Calculated properties

crystal & space group & system & theory & remark & result & lab value \\
\hline
ordered GeSe$_{0.5}$Te$_{0.5}$ (11$\bar{2}$0) & R3m & d$_{slab}$ = 4.1 Å & GW (G0W0@r2SCAN) & - & calculated E$_g$^dir 2.103 eV & - \\
BBrMg$_2$N$_2$ (001) & C2/c & d$_{slab}$ = 12.2 Å & DFT-LDA & - & calculated E$_g$^dir 3.230 eV & - \\
MoSSe & Pmma & 2D slab, 1 ML & r2SCAN+D3(BJ) & - & calculated E$_g$^dir 1.653 eV & - \\
BiGaO3 & P21/c & - & vdW-DF-C09 & - & calculated E$_g$^dir 3.095 eV & - \\
Ag2TlAsS4 & I222 & (100) surface, 10.0 Å film & GGA-PBEsol & doubtful: the cells may differ in a second way, such as a distortion that only some of them made, so their differences needn't come from the stated change & calculated E$_g$^dir 0.979 eV & - \\
I$_5$In$_4$Rb (110) & I4/m & d$_{slab}$ = 7.7 Å & HISS & - & calculated E$_g$^dir 3.269 eV & - \\
Mg2Al2S2Se3 & P-3m1 & sheet, 2 layers & HISS & - & calculated E$_g$^dir 2.962 eV & - \\
NaLiSeO4 & I-4 & (100) surface, 7.9 Å film & r2SCAN meta-GGA & - & calculated E$_g$^dir 4.726 eV & - \\
AlP3 & - & (10-11) film, about 10 Å thick & HSE06 hybrid DFT & - & calculated E$_g$^dir 1.460 eV & - \\
CdZn4Se2Te3 & R3m & - & HISS & - & calculated E$_g$^dir 1.431 eV & - \\
YbMgGe & Pnma & (100) surface, 3.6 Å film & HSE06 hybrid DFT & - & calculated E$_g$^dir 0.600 eV & - \\
barium hexafluoronickelate(IV) & R$\bar{3}$m & (11$\bar{2}$0) facet, d$_{slab}$ = 7.3 Å & HISS+SOC & - & calculated E$_g$^dir 5.119 eV & - \\
Heusler Ru$_2$SiTi & - & - & HSE06 hybrid DFT & - & calculated E$_g$^dir 1.249 eV & - \\
Cu2AlBSe4 & I-4 & (100) surface, 13.4 Å film & HSE06 hybrid DFT & - & calculated E$_g$^dir 1.609 eV & - \\
ScTe$_4$ (100) & P4/mcc & d$_{slab}$ = 12.6 Å & HISS+SOC & - & calculated E$_g$^dir 1.182 eV & - \\
ordered CdSe$_{0.8}$Te$_{0.2}$ (100) & I$\bar{4}$ & d$_{slab}$ = 9.7 Å & HSE03 & - & calculated E$_g$^dir 1.651 eV & CdSe0.8Te0.2 (alloy, P63mc): band gap = 1.56 eV (film, optical absorption) \\
titanium disulfide & P6$_3$mc & 2D slab, layer count 2 & r2SCAN meta-GGA & - & calculated E$_g$^dir 0.576 eV & - \\
In$_2$S$_2$Se (001) & C2/c & d$_{slab}$ = 11.9 Å & r2SCAN meta-GGA & - & calculated E$_g$^dir 1.458 eV & - \\
silver chloride (100) & P4$_2$/mnm & d$_{slab}$ = 14.1 Å & HSE12 & - & calculated E$_g$^dir 2.886 eV & bulk AgCl (Fm-3m): smallest direct gap = 5.1 eV (roughly, at an unstated temperature, from the absorption edge) \\
AgIn$_2$NaTe$_4$ (100) & I$\bar{4}$2m & d$_{slab}$ = 12.8 Å & GGA-PBEsol & - & calculated E$_g$^dir 0.506 eV & - \\
alpha-lithium oxide (311) & - & d$_{slab}$ = 18.0 Å & mBEEF & - & calculated E$_g$^dir 3.327 eV & - \\
gray arsenic & R$\bar{3}$m & 2D slab, 1 ML & rVV10 & - & calculated E$_g$^dir 1.765 eV & bulk As (black arsenic, Cmce): band gap = 0.3 eV (direct, bulk) \\
CuLi$_5$O$_4$ & C2/m & - & HSE06 hybrid DFT & - & calculated E$_g$^dir 3.172 eV & - \\
germanium telluride & P3m1 & 2D slab, 1 ML & HSE03+SOC & - & calculated E$_g$^dir 2.355 eV & - \\
SiTe$_3$Y & P$\bar{3}$1m & 2D slab, 1 ML & HISS & - & calculated E$_g$^dir 2.136 eV; m$_h$* (harmonic average over directions) 0.249 m_0 & - \\
α-thorium tetrachloride (100) & - & d$_{slab}$ = 6.4 Å & GGA-PBEsol & doubtful: the cells may differ in a second way, such as a distortion that only some of them made, so their differences needn't come from the stated change & calculated E$_g$^dir 4.232 eV & - \\
AlAs$_3$BGa (100) & Imm2 & d$_{slab}$ = 7.5 Å & vdW-DF3-opt2 & - & calculated E$_g$^dir 0.747 eV & - \\
ordered Mg$_{0.5}$Zn$_{0.5}$O (100) & P$\bar{4}$m2 & d$_{slab}$ = 8.1 Å & r2SCAN+D3(BJ)-ATM & - & calculated E$_g$^dir 2.438 eV & Mg0.5Zn0.5O (alloy, P63mc): band gap = 4.5 eV (film) \\
RbSbTe2 & R3m & - & GGA-PBEsol & - & calculated E$_g$^dir 1.185 eV & - \\
ordered Si$_{0.5}$Ge$_{0.25}$Sn$_{0.25}$ & P2/m & - & HISS+SOC & - & calculated E$_g$^dir 0.534 eV & - \\
dibarium trisilicate (100) & P2$_1$/c & d$_{slab}$ = 12.4 Å & HSE06 hybrid DFT & - & calculated E$_g$^dir 5.314 eV & - \\
K4AgCl5 & I4 & (100) surface, 9.5 Å film & HSE06 hybrid DFT & - & calculated E$_g$^dir 4.877 eV & - \\